Simulation summary

In the lab, K2CuNbS4 (Fddd) shows a volume of 26.50 Å³/atom (diffraction). When orthorhombic K$_2$CuNbS$_4$ [Fddd] is calculated with HSE06+D3, the atomic volume is 24.4 Å3/atom.